DFT results

monoclinic Se (space group #14), biaxially strained by -1.5% in the (001) plane / MACE-MPA-0+D3(BJ) (machine-learned potential) / volume 30.9 Å³ per atom [observed: unstrained Se (P21/c): volume 28.47 Å³/atom (173 K, diffraction)]